crystal	symmetry	case	lab value	functional	free-carrier plasma energy [eV]
Re1 Ru1 Ta3 W5	P4mm	wavelength: 633, thickness: 10	-	PBE, from the optical spectrum	3.92
Ac1 B6	Pm-3m	wavelength: 555, thickness: 10	-	PBEsol, from the optical spectrum	5.86
B2 Ga1 Ir5 Mg2	P4/mbm	-	-	r2SCAN, from the optical spectrum	4.66
As2 Cu1 Sc1	P4/nmm	-	-	r2SCAN+rVV10, from the optical spectrum	5.18
Ca6 F2 Tl5	I4/mmm	wavelength: 633, thickness: 10	-	r2SCAN+rVV10, from the optical spectrum	5.15
Ba1 O3 Tl1	Imma	-	-	r2SCAN, from the optical spectrum	3.15
Nb2Se	P4/nmm	-	-	r2SCAN, from the optical spectrum	2.91
Ba2 C6 Ga1 Si1	P-6m2	wavelength: 800, thickness: 10	-	PBEsol, from the optical spectrum	3.95
C4 Hg1 Sr1	P6/mmm	-	-	r2SCAN+rVV10, from the optical spectrum	3.70
tetragonal BaNi2As2	-	-	plasma energy 4.67 eV (single crystal, in the basal plane, 300 K, reflectance)	r2SCAN+rVV10, from the optical spectrum	4.58
Ac1 Bi1 Te1	I4/mmm	-	-	r2SCAN, from the optical spectrum	4.53
B6 Ba2 Ni9	R-3c	-	-	r2SCAN, from the optical spectrum	2.43
Rh2Al9	P21/c	-	-	r2SCAN, from the optical spectrum	3.50
Mg1 Pd1 Sn1	Pnma	-	-	r2SCAN, from the optical spectrum	4.15
Cu2 Y1	Imma	-	-	r2SCAN, from the optical spectrum	4.32
Pd6AlSe2	I4mm	-	-	r2SCAN, from the optical spectrum	2.89
half-Heusler MgPtSn	-	wavelength: 633, thickness: 10	-	PBE, from the optical spectrum	7.01
SrRh4Ga3Ge3	P-6m2	-	-	r2SCAN, from the optical spectrum	4.18
Ca1 In3 Pd4	Im-3m	wavelength: 633, thickness: 10	-	PBE, from the optical spectrum	6.64
Li2AuGa	F-43m	-	-	r2SCAN, from the optical spectrum	7.85
Ca1 Mg1 Tl2	Fm-3m	wavelength: 555, thickness: 10	-	PBEsol, from the optical spectrum	5.14
Hf3 Mg4 Rh8 Ti1	Pm-3m	wavelength: 633, thickness: 10	-	PBEsol, from the optical spectrum	2.89
Br2 Li1 N2 Zr2	R-3m	-	-	r2SCAN, from the optical spectrum	2.03
Hf2 Se1	P6_3/mmc	-	-	r2SCAN+rVV10, from the optical spectrum	2.29
C5 Ta4 Ti1	I4/m	-	-	r2SCAN, from the optical spectrum	7.16
layered LiTiO2	-	wavelength: 633, thickness: 10	-	PBEsol, from the optical spectrum	4.41
In7Ta4F24	P-1	wavelength: 633, thickness: 10	-	r2SCAN+rVV10, from the optical spectrum	2.31
KNa4Au	P4/mmm	-	-	r2SCAN, from the optical spectrum	4.19
Al3 Cu1 Lu3 Pd2	P-62m	-	-	r2SCAN, from the optical spectrum	4.40
NbC	P63/mmc	-	-	r2SCAN, from the optical spectrum	5.42
B2 Co2 Y1	I4/mmm	-	-	r2SCAN+rVV10, from the optical spectrum	4.38
Ba4 Hg2 Te3	P-3m1	-	-	r2SCAN+rVV10, from the optical spectrum	1.86